Calculated properties

| Formula | Space group | Case | Theory | Remark | Result | expt. |
|---|---|---|---|---|---|---|
| Mg3Pd3Au2 | Pbam, no. 55 | - | r²SCAN | - | energy of formation -0.6 eV/atom | - |
| Hf8N5 | P-4m2, no. 115 | N interstitial (N_i) | r²SCAN | - | binding energy of one added N atom 3.47 eV; volume that one added N atom takes up 0.5 Å³; change of the cell's net moment with one N atom added 0.00 μB | - |
| Zr2MoPd | Fm-3m, no. 225 | (110) facet | the study of adsorption in HSE06+D4 (starting from r2SCAN's structures) | - | adsorption energy of CO by HSE06+D4 -2.869 eV | - |
| Cd4SiSe6 | Cc | - | HSE06 | - | theoretical band gap 1.8 eV | band gap = 1.74 eV (single crystal, direct, photocurrent quantum yield spectra) |
| Mg2P2Se6 | R-3, no. 148 | - | evGW0 from r2SCAN | - | least direct gap by evGW0 3.78 eV | - |
| tetragonal dizinc titanate | - | - | r2SCAN, Reuss's bound at 300 K | - | Reuss bulk modulus at 300 K by r2SCAN 171.4 GPa | Zn2TiO4 (alloy, Fd-3m): bulk modulus = 162 GPa (synchrotron XRD in a diamond-anvil cell) |
| BaAg8Cd3Zn12Ga8S32 | P1, no. 1 | - | r2SCANh | - | energy of formation -0.9 eV/atom | - |
| LiMgIrAl | F-43m | - | r²SCAN | - | bulk modulus 114 GPa | - |
| Tl2HfBr6 | R-3 | (0001) surface | r2SCAN+rVV10 | - | semilocal electron affinity 3.58 eV; semilocal ionisation energy 6.94 eV | - |
| IrWSb4C6O6F26 | P1 | - | HSE06 | - | theoretical least direct gap 1.96 eV | - |
| Cu2CdSnSe2S2 | C2, no. 5 | interstitial Si (Si_i) | the study of a defect (r2SCAN, against HSE06's band edges) | - | defect's formation energy in mid-gap, under the growth that favours it 3.38 eV; interstitial's formation energy in mid-gap, from its element 2.28 eV | - |
| MgHg2CdSe4 | I-42m, no. 121 | - | r²SCAN | - | bulk modulus 50 GPa | - |
| K3La(PO4)2 | P2_1/m, no. 11 | (10-1) facet | r2SCAN+rVV10 | - | semilocal ionisation energy 5.83 eV; semilocal electron affinity 0.46 eV | - |
| D8m pentavanadium trisilicide | - | (111) facet | PBEsol | - | work function 4.4 eV | - |
| CuGePS | Pca2_1, no. 29 | - | r²SCAN | - | density 4.41 g/cm³; energy above competing phases 8 meV/atom; cohesive energy 3.81 eV/atom | - |
| Ba2MgZr3O9 | P4/mmm, no. 123 | (001) facet | HSE06, as a correction to r2SCAN+rVV10 | the crystal distorts in a learned potential | ionisation energy by HSE06 7.03 eV; electron affinity by HSE06 3.10 eV | - |
| LiPdSn2 | R3m, no. 160 | - | r2SCAN+rVV10 | - | density 6.95 g/cm³; energy above competing phases 32 meV/atom; cohesive energy 3.67 eV/atom; states at Fermi level 0.28 per eV per atom | - |
| Zn2TeSe | P3m1 | - | DD-r2SCANH with spin-orbit coupling | - | excess of the least direct gap over the band gap by DD-r2SCANH 0.00 eV | - |
| Ba3Nb16O23 | Cmmm, no. 65 | - | HSE06 | - | theoretical band gap 0.0 eV | - |
| Gd2Hf2O7 | Fd-3m | - | r2SCAN (on a learned potential's structures, which DFT didn't relax again where its forces were small, with any size correction from that potential's own relaxations) | here with no correction for the supercell's size | migration barrier for O by vacancies along the easiest path 0.87 eV | - |
| Sc4AsTe3 | P6_3/mmc, no. 194 | (10-10) facet | r²SCAN | on (10−10), with the saddle 0.03 eV below the gas | barrier to splitting gaseous H2 in r2SCAN 0 eV | - |
| ZnIn2GeN4 | Pc | - | r2SCAN+rVV10 | - | density 6.63 g/cm³; energy above competing phases 15 meV/atom; cohesive energy 4.02 eV/atom | - |
| Na2Ti3O7-type lithium trititanate | - | neutral vacancy on the Ti sublattice (V_Ti) | r²SCAN | - | change of the net moment by a vacancy 0.00 μB | - |
| ilmenite-type zinc metatitanate | R-3, no. 148 | substitutional Cu on the Zn site (Cu_Zn) | the study of a defect (r2SCAN, against HSE06's band edges) | - | defect's formation energy in mid-gap, under the growth that favours it 0.50 eV | - |
| MgAl10O16 | R3m, no. 160 | - | r²SCAN | - | net moment 0.0 μB/atom | - |
| Ge5Te4Se | Imm2, no. 44 | - | the study of doping limits (r2SCAN+rVV10, against HSE06's band edges) | - | n-type doping limit below the conduction-band bottom 0.69 eV | - |
| Bi24AuSb7S48 | P1, no. 1 | - | r2SCAN+rVV10 | - | bulk modulus 30 GPa | - |
| Zr7TcO16 | P1, no. 1 | - | r²SCAN | - | shear modulus 89 GPa; Young's modulus 224 GPa | - |
| Zr6ON | R32, no. 155 | - | r²SCAN | - | energy of formation -1.3 eV/atom | - |
| MgZrN2 | I4_1/amd, no. 141 | - | HSE06 | - | theoretical band gap 1.6 eV | - |
| Tb4Rh7As6 | Im-3m, no. 229 | - | r²SCAN | - | bulk modulus 150 GPa | - |
| Ca4Ni2CuC5 | C2/m, no. 12 | - | r²SCAN | - | bulk modulus 82 GPa | - |